{"formula": "SrMgNiGa", "sg": "R3m, rhombohedral", "case": "(112̄0) face, 8.5 Å film", "xc": "MS-PBEl", "density of states within about 0.2 eV of the Fermi level [states/eV per atom]": 0.690}
{"formula": "RhAuIn4", "sg": "P4/mmm", "case": "(101) surface, 14.8 Å film", "xc": "HSE06", "remark": "doubtful", "density of states within about 0.2 eV of the Fermi level [states/eV per atom]": 0.393}
{"formula": "Li₂CaAg₂P₂", "sg": "R3̄m, rhombohedral", "xc": "AM05", "density of states within about 0.2 eV of the Fermi level [states/eV per atom]": 0.099}
{"formula": "GeSeTe", "sg": "P3m1", "case": "sheet, 1 layer", "xc": "HSE06+D3(BJ)", "density of states within about 0.2 eV of the Fermi level [states/eV per atom]": 0.336}
{"formula": "RuIr", "sg": "I4₁/amd, tetragonal", "case": "(110) face, 9.4 Å film", "xc": "LDA", "density of states within about 0.2 eV of the Fermi level [states/eV per atom]": 1.284}
{"formula": "Zr₂ZnN", "sg": "R3̄m, rhombohedral", "case": "(112̄0) face, 8.1 Å film", "xc": "vdW-DF-cx", "density of states within about 0.2 eV of the Fermi level [states/eV per atom]": 0.645}
{"formula": "BaGa3", "sg": "P63/mmc", "case": "(10-11) surface, 14.5 Å film", "xc": "PBEsol", "density of states within about 0.2 eV of the Fermi level [states/eV per atom]": 0.534}
{"formula": "AuAg₄In", "sg": "P3m1, trigonal", "case": "(112̄0) face, 8.9 Å film", "xc": "SOGGA", "remark": "doubtful", "density of states within about 0.2 eV of the Fermi level [states/eV per atom]": 0.361}
{"formula": "D022 VAl3", "sg": "I4/mmm", "case": "(100) surface, 3.7 Å film", "xc": "PBEsol", "density of states within about 0.2 eV of the Fermi level [states/eV per atom]": 0.776, "spin polarisation near the Fermi level [%]": -7.85, "largest spin moment on one atom [μB]": 1.319}
{"formula": "PdAuIn₄", "sg": "P4/mmm, tetragonal", "case": "(101) face, 3.7 Å film", "xc": "r2SCAN+D3(BJ)-ATM", "remark": "doubtful", "density of states within about 0.2 eV of the Fermi level [states/eV per atom]": 0.491}
{"formula": "Mg2MnPd3", "sg": "P-3m1", "case": "(10-10) surface, 3.8 Å film", "xc": "r²SCAN", "remark": "not the ground state; doubtful", "density of states within about 0.2 eV of the Fermi level [states/eV per atom]": 0.376}
{"formula": "Au₄In", "sg": "I4/m, tetragonal", "case": "(100) face, 13.2 Å film", "xc": "PBEsol", "density of states within about 0.2 eV of the Fermi level [states/eV per atom]": 0.255}
{"formula": "ScHf4Zn5", "sg": "P4/mmm", "case": "(101) surface, 9.6 Å film", "xc": "PBEsol", "density of states within about 0.2 eV of the Fermi level [states/eV per atom]": 0.979}
{"formula": "TiSTe", "sg": "P2/m", "xc": "LDA", "density of states within about 0.2 eV of the Fermi level [states/eV per atom]": 0.378}
{"formula": "Zr₂Zn₃", "sg": "P4/mbm, tetragonal", "case": "(100) face, 9.7 Å film", "xc": "PBEsol", "density of states within about 0.2 eV of the Fermi level [states/eV per atom]": 0.761}
{"formula": "L12 Fe₃Ge", "xc": "EV93", "density of states within about 0.2 eV of the Fermi level [states/eV per atom]": 0.687, "mean Fermi velocity [10⁵ m/s]": 2.769, "spin polarisation near the Fermi level [%]": -41.46, "largest spin moment on one atom [μB]": 2.215, "lab value": "ordered moment = 2.2 μB (for Fe, by magnetisation measurements)"}